Q: What does DFT (r2SCAN) give for rhombohedral SnGe4S3Te2 [R3m]?
A: The cell parameter a is 3.993 angstrom, the length of lattice vector c is 53.73 angstrom, the ρ_calc is 5.108 g/cm3, the nearest-neighbor distance averaged over all atoms is 2.675 angstrom, the minimum distance from S to its nearest neighbors is 2.568 angstrom and the longest S bond length in the first coordination shell is 3.129 angstrom.

Task: estimate the DFT (r2SCAN) result for hexagonal ScPdSn [P-62m] (-2% uniaxial strain parallel to [0001]).
Answer: cell parameter a 7.565 angstrom, length of lattice vector c 3.517 angstrom, ρ_calc 7.719 g/cm3, nearest-neighbor distance averaged over all atoms 2.804 angstrom, minimum distance from Pd to its nearest neighbors 2.735 angstrom and longest Pd bond length in the first coordination shell 2.949 angstrom
As measured, unstrained ScPdSn (Fe2P type, P-62m) has a = 7.471, c = 3.62 Å.

Q: What does DFT (r2SCAN) give for tetragonal V2Sn [I4/mmm]?
A: The cell parameter a is 3.257 angstrom, the length of lattice vector c is 8.882 angstrom, the ρ_calc is 7.774 g/cm3, the nearest-neighbor distance averaged over all atoms is 2.644 angstrom, the minimum distance from Sn to its nearest neighbors is 2.791 angstrom and the longest Sn bond length in the first coordination shell is 2.833 angstrom.

Q: What does DFT (r2SCAN) give for tetragonal TaNiGe [P4/nmm]?
A: The cell parameter a is 3.610 angstrom, the length of lattice vector c is 6.495 angstrom, the ρ_calc is 12.25 g/cm3 and the nearest-neighbor distance averaged over all atoms is 2.453 angstrom.

Q: What does DFT (r2SCAN) give for tetragonal V6MoFe [P4/mmm]?
A: The cell parameter a is 4.180 angstrom, the length of lattice vector c is 5.971 angstrom, the ρ_calc is 7.282 g/cm3, the nearest-neighbor distance averaged over all atoms is 2.554 angstrom and the shortest distance between molybdenum and a neighbouring atom is 2.598 angstrom.

Q: What does DFT (r2SCAN) give for tetragonal ZrSiS [P4/nmm] ((110) plane strained biaxially by -2%)?
A: The cell parameter a is 3.537 angstrom, the length of lattice vector c is 7.944 angstrom, the ρ_calc is 5.061 g/cm3, the nearest-neighbor distance averaged over all atoms is 2.560 angstrom, the minimum distance from Si to its nearest neighbors is 2.464 angstrom and the longest Si bond length in the first coordination shell is 2.786 angstrom.
In experiments on unstrained ZrSiS (tetragonal layered, P4/nmm), a = 3.544, c = 8.055 Å (powder XRD). In experiments on unstrained ZrSiS (tetragonal, P4/nmm), the density is 4.91 g/cm³ (directly measured density).

Task: estimate the DFT (r2SCAN) result for Cu2Ni2TeO6 [C2/m].
Answer: cell parameter a 5.360 angstrom, unit cell dimension b 8.832 angstrom, length of lattice vector c 5.524 angstrom, ρ_calc 6.339 g/cm3, nearest-neighbor distance averaged over all atoms 2.011 angstrom and conventional unit cell angle β 110.3 deg

Task: estimate the DFT (r2SCAN) result for tetragonal VNbWRu3 [P4mm] ((001) plane strained biaxially by +0.8%).
Answer: cell parameter a 2.941 angstrom, length of lattice vector c 10.29 angstrom, ρ_calc 11.77 g/cm3, nearest-neighbor distance averaged over all atoms 2.621 angstrom, minimum distance from Ru to its nearest neighbors 2.503 angstrom and longest Ru bond length in the first coordination shell 2.941 angstrom

Task: estimate the DFT (r2SCAN) result for rhombohedral Ba2OsBiO6 [R-3].
Answer: cell parameter a 6.053 angstrom, length of lattice vector c 14.61 angstrom, ρ_calc 8.274 g/cm3 and nearest-neighbor distance averaged over all atoms 2.171 angstrom

Task: estimate the DFT (r2SCAN) result for orthorhombic HfSn2GeO8 [Cmmm].
Answer: cell parameter a 6.624 angstrom, unit cell dimension b 6.644 angstrom, length of lattice vector c 6.269 angstrom, ρ_calc 7.421 g/cm3 and nearest-neighbor distance averaged over all atoms 1.976 angstrom

Task: estimate the r²SCAN+rVV10 result for Ge2SeTe [Pmn21].
Answer: cell parameter a 3.971 angstrom, unit cell dimension b 11.30 angstrom, length of lattice vector c 4.641 angstrom, ρ_calc 5.609 g/cm3 and nearest-neighbor distance averaged over all atoms 2.640 angstrom

Task: estimate the DFT (PBEsol) result for trigonal Fe2Co3 [P3m1] (-1% uniaxial strain parallel to [0001]).
Answer: cell parameter a 2.468 angstrom, length of lattice vector c 20.27 angstrom, ρ_calc 8.964 g/cm3, nearest-neighbor distance averaged over all atoms 2.444 angstrom, minimum distance from Fe to its nearest neighbors 2.468 angstrom and longest Fe bond length in the first coordination shell 2.559 angstrom

Task: estimate the DFT (r2SCAN) result for Ag3Cu4 [I4/mmm] (-3% biaxial strain in the (001) plane).
Answer: cell parameter a 2.794 angstrom, length of lattice vector c 25.00 angstrom, ρ_calc 9.832 g/cm3, nearest-neighbor distance averaged over all atoms 2.588 angstrom, minimum distance from Ag to its nearest neighbors 2.706 angstrom and longest Ag bond length in the first coordination shell 3.345 angstrom

Q: What does DFT (r2SCAN) give for trigonal B5AlP5As [P3m1] (+3% uniaxial strain parallel to [11-20])?
A: The cell parameter a is 3.323 angstrom, the length of lattice vector c is 16.77 angstrom, the ρ_calc is 3.166 g/cm3, the nearest-neighbor distance averaged over all atoms is 2.013 angstrom, the minimum distance from Al to its nearest neighbors is 2.220 angstrom and the longest Al bond length in the first coordination shell is 2.374 angstrom.

Task: estimate the DFT (r2SCAN) result for trigonal CdZn7O8 [P3m1].
Answer: cell parameter a 3.273 angstrom, length of lattice vector c 21.38 angstrom, ρ_calc 5.846 g/cm3 and nearest-neighbor distance averaged over all atoms 1.984 angstrom

Q: What does HSE06+D3 give for triclinic C4Br4S3 [P-1] (at 2 GPa)?
A: The cell parameter a is 7.523 angstrom, the unit cell dimension b is 7.973 angstrom, the length of lattice vector c is 8.714 angstrom, the ρ_calc is 3.337 g/cm3, the nearest-neighbor distance averaged over all atoms is 1.703 angstrom and the minimum distance from S to its nearest neighbors is 1.704 angstrom.

Q: What does hybrid DFT (HSE06) give for CsLiZrF6 [P312]?
A: The cell parameter a is 5.505 angstrom, the length of lattice vector c is 6.517 angstrom, the ρ_calc is 3.350 g/cm3, the nearest-neighbor distance averaged over all atoms is 2.133 angstrom, the minimum distance from Li to its nearest neighbors is 2.074 angstrom and the longest Li bond length in the first coordination shell is 2.074 angstrom.

Task: estimate the DFT (PBEsol) result for monoclinic Fe2Pd3Ni3 [Pm] ((001) plane strained biaxially by -1.5%).
Answer: cell parameter a 4.359 angstrom, unit cell dimension b 2.596 angstrom, length of lattice vector c 8.761 angstrom, ρ_calc 10.42 g/cm3, nearest-neighbor distance averaged over all atoms 2.493 angstrom and minimum distance from Fe to its nearest neighbors 2.446 angstrom

Q: What does DFT (PBEsol) give for TaMn2Ga [P4/mmm]?
A: The cell parameter a is 4.070 angstrom, the length of lattice vector c is 3.151 angstrom, the ρ_calc is 11.47 g/cm3, the nearest-neighbor distance averaged over all atoms is 2.574 angstrom, the minimum distance from Ta to its nearest neighbors is 2.574 angstrom and the longest Ta bond length in the first coordination shell is 3.151 angstrom.

Task: estimate the DFT (r2SCAN) result for monoclinic Fe2TeSeS2 [Pm] (at 12 GPa).
Answer: cell parameter a 4.671 angstrom, unit cell dimension b 3.475 angstrom, length of lattice vector c 5.597 angstrom, ρ_calc 7.008 g/cm3, nearest-neighbor distance averaged over all atoms 2.259 angstrom and minimum distance from Se to its nearest neighbors 2.276 angstrom

Task: estimate the DFT (r2SCAN) result for hexagonal Mn6BGe2 [P-62m] (+0.5% uniaxial strain parallel to [11-20]).
Answer: cell parameter a 6.479 angstrom, length of lattice vector c 3.169 angstrom, ρ_calc 6.985 g/cm3, nearest-neighbor distance averaged over all atoms 2.382 angstrom, minimum distance from B to its nearest neighbors 2.197 angstrom and longest B bond length in the first coordination shell 2.197 angstrom

Task: estimate the DFT (PBEsol) result for tetragonal CrMn2AuN [P4/mmm].
Answer: cell parameter a 3.961 angstrom, length of lattice vector c 3.776 angstrom, ρ_calc 10.45 g/cm3 and nearest-neighbor distance averaged over all atoms 2.095 angstrom

Q: What does DFT (PBEsol) give for Pb2CdSnTe4 [R3m]?
A: The cell parameter a is 4.465 angstrom, the length of lattice vector c is 43.34 angstrom, the ρ_calc is 7.694 g/cm3 and the nearest-neighbor distance averaged over all atoms is 3.120 angstrom.

Q: What does DFT (PBEsol) give for tetragonal FeIn2S4 [I-4]?
A: The cell parameter a is 5.445 angstrom, the length of lattice vector c is 11.00 angstrom, the ρ_calc is 4.212 g/cm3 and the nearest-neighbor distance averaged over all atoms is 2.339 angstrom.
Experimentally, FeIn2S4 (indite, Fd-3m) has a density of 4.67 g/cm³ (calculated from X-ray cell).

Task: estimate the DFT (r2SCAN) result for rhombohedral ScGe3O6H3 [R3m].
Answer: cell parameter a 11.32 angstrom, length of lattice vector c 4.950 angstrom, ρ_calc 3.281 g/cm3 and nearest-neighbor distance averaged over all atoms 1.405 angstrom

Task: estimate the DFT (r2SCAN) result for tetragonal Zr4RhCo [I422].
Answer: cell parameter a 6.408 angstrom, length of lattice vector c 5.605 angstrom, ρ_calc 7.601 g/cm3 and nearest-neighbor distance averaged over all atoms 2.758 angstrom

Q: What does hybrid DFT (HSE06) give for orthorhombic YBiO2Se [Cmcm] ((100) plane strained biaxially by +1.2%)?
A: The cell parameter a is 5.407 angstrom, the unit cell dimension b is 12.22 angstrom, the length of lattice vector c is 5.500 angstrom, the ρ_calc is 7.472 g/cm3, the nearest-neighbor distance averaged over all atoms is 2.464 angstrom and the minimum distance from O to its nearest neighbors is 2.256 angstrom.

Q: What does r²SCAN+rVV10 give for trigonal NbSn2S5Se [P3m1]?
A: The cell parameter a is 3.592 angstrom, the length of lattice vector c is 17.93 angstrom, the ρ_calc is 4.721 g/cm3, the nearest-neighbor distance averaged over all atoms is 2.552 angstrom, the minimum distance from S to its nearest neighbors is 2.508 angstrom and the longest S bond length in the first coordination shell is 2.555 angstrom.

Task: estimate the r²SCAN+rVV10 result for monoclinic PdPtSi2S6 [Cm].
Answer: cell parameter a 14.03 angstrom, unit cell dimension b 3.418 angstrom, length of lattice vector c 9.136 angstrom, ρ_calc 4.397 g/cm3, nearest-neighbor distance averaged over all atoms 2.179 angstrom and conventional unit cell angle β 108.6 deg

Task: estimate the hybrid DFT (HSE06) result for trigonal Sn4Si3Ge [P3m1] ((0001) plane strained biaxially by -1.5%).
Answer: cell parameter a 4.196 angstrom, length of lattice vector c 13.99 angstrom, ρ_calc 4.915 g/cm3, nearest-neighbor distance averaged over all atoms 2.475 angstrom, minimum distance from Sn to its nearest neighbors 2.578 angstrom and longest Sn bond length in the first coordination shell 2.836 angstrom

Task: estimate the DFT (PBEsol) result for rhombohedral Fe6ZrGe4 [R-3m] (ferromagnetic alignment).
Answer: cell parameter a 4.960 angstrom, length of lattice vector c 19.73 angstrom, ρ_calc 8.494 g/cm3 and nearest-neighbor distance averaged over all atoms 2.448 angstrom
As measured, Fe6ZrGe4 (R-3m) has a = 5.076, c = 20.086 Å (powder X-ray diffraction).

Task: estimate the DFT (r2SCAN) result for rhombohedral MgCd5ZnTe7 [R3m].
Answer: cell parameter a 4.581 angstrom, length of lattice vector c 78.72 angstrom, ρ_calc 5.380 g/cm3, nearest-neighbor distance averaged over all atoms 2.788 angstrom, minimum distance from Te to its nearest neighbors 2.653 angstrom and longest Te bond length in the first coordination shell 2.839 angstrom